First-principles data

Within DFT-PBEsol, Al4PN3 (P-43m, No. 215) is found to have a formation energy of -1.0 eV/atom. GeSn2S3Se3 (P3m1, No. 156) was studied in LAK (remark: doubtful: it includes the strain energy of another functional's geometry), where its formation energy equals -0.3 eV/atom. Within SevenNet-0 (machine-learned potential), columbite TiO2 is found to have a formation energy of -3.1 eV/atom. In experiments on TiO2 (phase not stated), the formation enthalpy is -944.7 kJ/mol (298 K). Within r²SCAN+SOC, TaNbW2 (P2/m, No. 10) (remark: doubtful: it includes the strain energy of another functional's geometry) is found to have a formation energy of 0.0 eV/atom. Cu2ZnTiSe4 (I-42m, No. 121) was studied in DFT (r2SCAN), where its formation energy equals -0.7 eV/atom. MnCoPd3Cu3 (P-4m2, No. 115) was studied in SevenNet-l3i5 (machine-learned potential), where its formation energy equals -0.1 eV/atom. Within DFT (r2SCAN), Ge5S2Se3 (C2/m) is found to have a formation energy of -0.1 eV/atom. GaAlNSb (R3m, No. 160) was studied in DFT-PBE, where its formation energy equals 0.0 eV/atom. Within PBE+D3(BJ), LiH2N (Pccn) is found to have a formation energy of -0.6 eV/atom. In experiments on LiH2N (I-4), the formation enthalpy is -43.5 kcal/mol, or -0.4716 eV/atom (298 K). MgZn5P (P4/mmm, No. 123) was studied in PET-OMat-S (machine-learned potential), where its formation energy equals 0.0 eV/atom. Rb3K3Ag2O2 (Pmmm, No. 47) was studied in DFT-PBE, where its formation energy equals -0.6 eV/atom. CuAu2TeS3I (Cm, No. 8) was studied in WC (remark: doubtful: it includes the strain energy of another functional's geometry), where its formation energy equals 0.0 eV/atom. Within PBE+U, NaFeAs3O9 (P-6c2, No. 188) is found to have a formation energy of -1.7 eV/atom. Within vdW-DF2, In4GaP3Sb2 (R3m, No. 160) is found to have a formation energy of -0.1 eV/atom. BaCaZr2O6 (P4/mmm) was studied in DFT-PBEsol (remark: doubtful: it includes the strain energy of another functional's geometry), where its formation energy equals -3.4 eV/atom. Within DFT-PBEsol, AlBP2 (P3m1, No. 156) is found to have a formation energy of -0.2 eV/atom. Nb2CP (P3m1, No. 156) was studied in WC (remark: doubtful: it includes the strain energy of another functional's geometry), where its formation energy equals -0.1 eV/atom. Within revPBE, Fe3Co2Pd (Cmmm, No. 65) (remark: doubtful: it includes the strain energy of another functional's geometry) is found to have a formation energy of 0.0 eV/atom. Within DFT-PBE, Ge2In2O5 (P-3m1, No. 164) (remark: doubtful: it includes the strain energy of another functional's geometry) is found to have a formation energy of -1.0 eV/atom. GeSi4C5 (I-4) was studied in MACE-MPA-0 (machine-learned potential), where its formation energy equals -0.1 eV/atom. Hf2SSe3 (C2, No. 5) was studied in DFT-PBEsol, where its formation energy equals -1.0 eV/atom. Within DFT-PBEsol, Pb3ZrTi2O9 (P4/mmm, No. 123) is found to have a formation energy of -2.4 eV/atom. Within DFT (r2SCAN), Ce3ZrO8 (P4/mmm, No. 123) (initial space group P-4m2) (remark: doubtful: it includes the strain energy of another functional's geometry) is found to have a formation energy of -3.7 eV/atom. rutile GeO2 (P4_2/mnm, No. 136) (Pnnm starting model) was studied in PBE+D3(BJ) (remark: doubtful: it includes the strain energy of another functional's geometry), where its formation energy equals -1.7 eV/atom. Measurements on it find a formation enthalpy of -580.1 kJ/mol (298.15 K). Within DFT-PBE, Nd2FeNi2Ge5 (Ibam) is found to have a formation energy of -0.6 eV/atom. Ag2Mn2B2O7 (P-31c, No. 163) was studied in PBE+U, where its formation energy equals -1.8 eV/atom. Within PBE+U, Gd5Sn2Ge2 (Cmce) is found to have a formation energy of -0.7 eV/atom. Within DFT (r2SCAN), PbSrTi2O6 (I-42m) is found to have a formation energy of -3.0 eV/atom. CuCoNi (I4mm) was studied in SevenNet-l3i5 (machine-learned potential), where its formation energy equals 0.0 eV/atom. Within rev-vdW-DF2, HgBr (I4/mmm, No. 139) is found to have a formation energy of -0.6 eV/atom. Experimentally, it has a formation enthalpy of -206.94 kJ/mol for Hg2Br2 (298 K). Within DFT-PBEsol, B2AlN3 (I-4m2, No. 119) is found to have a formation energy of -1.1 eV/atom. Within PBE+D3(BJ), W3TaSe3Te5 (Pm, No. 6) is found to have a formation energy of -0.3 eV/atom.